Task: estimate the SevenNet-0 (machine-learned potential) result for B2 Ba3 O12 Ti3 (P-62m, #189).
Answer: volume 13.2 Å³/atom
Measurements on it find a volume of 13.03 Å³/atom (diffraction).

Q: What does TM give for C2 Ge1 Si1 (P-4m2, #115) (ε_biax = -1.2% in the (001) plane)?
A: The volume is 10.8 Å³/atom.

Task: estimate the r²SCAN result for Pb1 S1 Se1 Sn1 (P2/m, #10) (uniaxial strain ∥ [100]: -1%).
Answer: volume 26.9 Å³/atom

Task: estimate the PET-MAD-S 1.6+D3(BJ) (machine-learned potential) result for Li3 Na1 S2 (P-4m2, #115).
Answer: volume 16.9 Å³/atom

Q: What does HSEsol give for Cu2ZrTe3 (C2/m) (at 2 GPa)?
A: The volume is 23.5 Å³/atom.

Task: estimate the r²SCAN+D4 result for alpha-N (Pa-3) (at 2 GPa).
Answer: volume 16.5 Å³/atom

Q: What does r²SCAN+D3(BJ) give for carbon subsulfide (C3S2) (Cmce, #64)?
A: The volume is 20.9 Å³/atom.

Task: estimate the r²SCAN result for Ba2CuNiGe6 (Amm2).
Answer: volume 20.7 Å³/atom

Task: estimate the PET-OMAD-S (machine-learned potential) result for Ba2 Mg2 P4 Sr1 (C2/m, #12).
Answer: volume 25.6 Å³/atom

Q: What does HSE give for AuCuGa2Te4 (I-42m)?
A: The volume is 28.7 Å³/atom.

Q: What does HSEsol give for As4 Ge4 Nb1 Ta1 Ti2 (I4mm, #107)?
A: The volume is 16.1 Å³/atom.

Task: estimate the PET-MAD-S 1.6 (machine-learned potential) result for Br2 Cl1 Cs2 I3 S1 (Fmm2, #42).
Answer: volume 38.0 Å³/atom

Task: estimate the GGA-PBEsol result for Al1 In2 S2 Se2 (C2/m, #12).
Answer: volume 21.5 Å³/atom

Q: What does GGA-PBEsol give for Au1 Co4 Ti1 (F-43m, #216) (remark: doubtful)?
A: The volume is 12.2 Å³/atom.

Q: What does rVV10 give for Be2 F3 I1 (Cm, #8)?
A: The volume is 18.9 Å³/atom.

Q: What does HSE give for Al4 In1 N2 P3 (R3m, #160) (ε_biax = +2% in the (10-10) plane)?
A: The volume is 17.6 Å³/atom.

Task: estimate the GGA-PBEsol result for orthorhombic lanthanum yttrium oxide (Pnma, #62).
Answer: volume 15.0 Å³/atom

Q: What does r²SCAN give for Cd2 Se1 Te2 Zn1 (Cmc21, #36)?
A: The volume is 30.6 Å³/atom.

Q: What does r²SCAN give for strontium peroxide (SrO2) (Immm, #71)?
A: The volume is 15.3 Å³/atom.
In experiments on SrO2 (I4/mmm), the volume is 13.76 Å³/atom (diffraction).

Q: What does HSEsol+SOC give for AlB2-type titanium diboride (P6/mmm, #191)?
A: The volume is 8.3 Å³/atom.
Measurements on it find a volume of 8.59 Å³/atom (diffraction).

Task: estimate the HSEsol result for As1 In4 N2 P1 (I-4, #82).
Answer: volume 19.9 Å³/atom

Task: estimate the SevenNet-0 (machine-learned potential) result for Cd1 Mg1 Te5 Zn3 (R3m, #160).
Answer: volume 31.8 Å³/atom

Q: What does HSE give for Li3Y6Al2In (Immm)?
A: The volume is 24.9 Å³/atom.

Task: estimate the HSE result for Rb2ZrCl4Br2 (I4/m).
Answer: volume 33.5 Å³/atom

Task: estimate the r²SCAN result for Mg1 O3 Zn2 (I-4m2, #119) (under 15 GPa).
Answer: volume 10.8 Å³/atom

Task: estimate the DFT-LDA result for As2 B1 Ga2 Sb1 (Imm2, #44).
Answer: volume 20.8 Å³/atom

Q: What does rSCAN give for Al1 Mg3 Zr4 (P4/mmm, #123)?
A: The volume is 21.0 Å³/atom.

Task: estimate the GGA-PBEsol result for Al1 B2 P3 (P3m1, #156) (under 10 GPa).
Answer: volume 13.1 Å³/atom

Q: What does r²SCAN give for LaIr2In2 (I4/mmm)?
A: The volume is 22.2 Å³/atom.

Task: estimate the r²SCAN result for Mo3 Nb1 (Fm-3m, #225).
Answer: volume 16.1 Å³/atom

Q: What does r²SCAN give for Ba1 Ca2 Cu1 Sr1 (P4/mmm, #123)?
A: The volume is 42.3 Å³/atom.

Q: What does MACE-MPA-0 (machine-learned potential) give for Nb1 Ru2 Zr1 (Fm-3m, #225)?
A: The volume is 16.9 Å³/atom.